DFT results

Within DFT (PBE), SnOS (space group P213) (+2% uniaxial strain along [110]) is found to have a volume of 16.4 Å³ per atom.
Within DFT (PBE), InGa3O6 (space group Cm) is found to have a volume of 12.0 Å³ per atom.
Cs-I was studied in DFT (PBEsol), where its volume equals 108.5 Å³ per atom. In the lab, it shows a volume of 111.66 Å³/atom (78 K, diffraction).
Within DFT (PBE), BaNi2AsSb (space group I4mm) (uniaxial strain ∥ [001]: +1.5%) is found to have a volume of 21.8 Å³ per atom.
Within rev-vdW-DF2, PtMoTe4 (space group P-6m2) (+2% biaxial strain in the (0001) plane) is found to have a volume of 26.0 Å³ per atom.
Within DFT (PBEsol), wurtzite SiC (biaxially strained by -1.5% in the (10-10) plane) is found to have a volume of 10.1 Å³ per atom. Experimentally, unstrained SiC (P63mc) has a volume of 10.34 Å³/atom (diffraction).
Li2SO (space group P63mc) was studied in WC, where its volume equals 12.2 Å³ per atom.
Zr3Ag (space group Pm-3m) (-1% biaxial strain in the (001) plane) was studied in EAM (force field), where its volume equals 21.8 Å³ per atom. In the lab, unstrained Zr3Ag (P4/mmm) shows a volume of 20.78 Å³/atom (diffraction).